Computed values

At the DFT (r2SCAN) level, In2AsN (P-4m2) (-2% biaxial strain in the (001) plane) (remark: doubtful) shows a density of states within about 0.2 eV of the Fermi energy of 0.134 states/eV per atom.

According to WC, RbFeTe2 (C2/c) (+1.5% biaxial strain in the (100) plane) has a magnetic moment per atom of 0.0 μB per atom.

According to PBE+D3(BJ), SnSiO4 (C2, monoclinic) (-2.4% biaxial strain in the (010) plane) (remark: doubtful) has a direction-averaged hole mass mh (harmonic mean) of 5.259 m_e.

At the AM05 level, TiAu (Pm-3m, cubic) (on the lattice of TiPd) shows a density of states within about 0.2 eV of the Fermi energy of 1.544 states/eV per atom, a mean magnitude of the group velocity on the Fermi surface of 3.031 10⁵ m/s, a spin polarization P close to the Fermi level of 3.87 % and a largest local spin magnetic moment μ_spin of 0.085 μ_B. Measurements on TiAu (Pmma) find an ordered moment of 0.15 μB (for Ti, at 2 K, by neutron diffraction, on a polycrystal).

According to DFT-PBE, Mn2ZnAl (P4/mmm, tetragonal) (-1.6% uniaxial strain along [001]) has a magnetic moment per atom of 1.3 μB per atom.

At the DFT-PBEsol level, ScTaSbP (P-6m2, hexagonal) (+1.2% uniaxial strain along [0001]) shows a calculated bandgap energy of 0.0 eV.

According to DFT-PBEsol, zinc-blende GaN (F-43m, cubic) (at 10 GPa) has a V/N of 11 Å³ per atom. Experiment gives GaN (P63mc) at ambient pressure a volume of 11.52 Å³/atom (diffraction).

According to DFT-PBEsol, BiPS4 (Cmcm) (remark: doubtful) has an effective mass of electrons of 0.44 m_e.

According to DFT-PBEsol, MnFePd3Ni3 (Pmm2) (+1.6% uniaxial strain along [001]) has a magnetic moment per atom of 1.2 μB per atom.

At the PET-OMat-S (machine-learned potential) level, Ta5C6 (P63/mcm) (remark: without LO-TO splitting) shows a top zone-centre optical mode of 732 cm^-1.

At the PBE+D3(BJ) level, Al2SeS (P-3m1, trigonal) shows an a-axis lattice constant of 3.639 Å, a c lattice constant of 16.00 Å, a density of 2.986 g/cm^3 and a mean nearest-neighbour distance of 2.384 Å.

At the DFT-PBEsol level, Zn4S3Se (P3m1, trigonal) shows a calculated direct band gap of 1.557 eV.

At the DFT-PBEsol level, CdZnS2 (Pm, monoclinic) shows a minimum distance from Cd to any other atom of 2.470 Å.

At the RPBE level, wurtzite InSb (P63mc) (remark: doubtful) shows an elastic modulus C44 of 15.10 GPa, a Poisson's ratio (Voigt–Reuss–Hill average) of 0.269, a Vickers hardness HV from an empirical formula of 2.688 GPa, a polycrystalline longitudinal sound velocity of 3.294 km/s, a transverse wave speed cT in a polycrystalline solid of 1.853 km/s and a Debye characteristic temperature from elastic data of 182.8 K. When InSb (F-43m) is measured, the Poisson's ratio is 0.298 (isotropic average of measured elastic constants), the longitudinal speed of sound is 3.8 km/s and the transverse speed of sound is 1.91 km/s (293 K). When InSb (zincblende, F-43m) is measured, the Knoop hardness is 223 kgf/mm² (300 K) and the Debye temperature is 203 K (300 K).

According to DFT-PBE, Zn3InAlO6 (R3m, rhombohedral) (+1.5% uniaxial strain along [11-20]) has a c lattice constant of 41.74 Å, a density of 5.461 g/cm^3, a mean nearest-neighbour distance of 1.975 Å, a shortest In–neighbor distance in the first coordination shell of 2.197 Å, a maximum distance from In to its first-shell neighbors of 2.217 Å and an average transverse strain of -0.493 %.

According to PET-OMat-S (machine-learned potential), Nb2RuC (P63/mmc) has a bulk modulus K of 232 GPa.

At the PET-OMAD-S (machine-learned potential) level, Zn5SSe3Te (Imm2, orthorhombic) shows a minimum optical phonon frequency ω_min at the Γ point (imaginary modes negative) of 46.59 cm^-1.

According to EAM (force field), Ni (Fm-3m) (+0.8% biaxial strain in the (111) plane) has a V/N of 11 Å³ per atom. In the lab, unstrained Ni (Fm-3m) shows a volume of 10.94 Å³/atom (diffraction).

At the r2SCAN+D3(BJ) level, GaAl4P5 (R3m) shows a minimum optical phonon frequency ω_min at the Γ point (imaginary modes negative) of 67.82 cm^-1, a mean high-frequency relative permittivity of 7.688, a n_avg (long-wavelength limit, mean over directions) of 2.773 and a double refraction (ne − no) of -0.008.

According to AM05, InAl3N4 (P3m1, trigonal) has a calculated direct band gap of 1.467 eV.

At the HSEsol level, alpha-GaPO4 (P3121, trigonal) (at 4 GPa) shows a calculated direct band gap of 6.979 eV. Measurements on GaPO4 (P3121) at ambient pressure find a band gap of 7.1 eV.

At the PET-OMAD-S (machine-learned potential) level, CaZn2PSb (Pmmm, orthorhombic) shows an E_f of -0.4 eV atom⁻¹.

At the RPBE level, Y2CdSe4 (Fd-3m) (at 2 GPa) shows a direction-averaged hole mass mh (harmonic mean) of 0.354 m_e.

At the DFT-PBE level, SiC (R-3m, rhombohedral) (+1.6% uniaxial strain along [11-20]) shows an a-axis lattice constant of 3.103 Å, a c lattice constant of 16.01 Å, a density of 2.965 g/cm^3, a mean nearest-neighbour distance of 1.763 Å, a shortest C–neighbor distance in the first coordination shell of 1.615 Å and a maximum distance from C to its first-shell neighbors of 1.615 Å. Measurements on unstrained SiC (alpha, wurtzite, P63mc) find a density of 3.21 g/cm³ (300 K).

At the PET-OMat-S (machine-learned potential) level, YSc3InN5 (Cmcm, orthorhombic) shows a bulk modulus K of 176 GPa.

At the PET-OMat-S (machine-learned potential) level, Sc2In2GaN5 (R3m, rhombohedral) (+2% uniaxial strain along [0001]) shows a V/N of 12 Å³ per atom.

At the WC level, Ge3Sn3N8 (Pm, monoclinic) shows a V/N of 14 Å³ per atom.

According to PET-OMat-S (machine-learned potential), IrCo2Si6 (Immm) (remark: without LO-TO splitting) has a top zone-centre optical mode of 397 cm^-1.

According to DFT-PBE, Ti4Co7Si6 (Im-3m, cubic) (remark: doubtful: it includes the strain energy of another functional's geometry) has an E_f of -0.7 eV atom⁻¹.

At the DFT-PBEsol level, MgAl2O4 (R3m) shows a V/N of 9 Å³ per atom. In the lab, MgAl2O4 (Fd-3m) shows a volume of 9.42 Å³/atom (diffraction).

According to DFT (r2SCAN), YLi3 (Fm-3m) (remark: without LO-TO splitting) has a top zone-centre optical mode of 323 cm^-1.

At the revPBE level, Al2PAs (Pm, monoclinic) shows a direction-averaged hole mass mh (harmonic mean) of 0.302 m_e.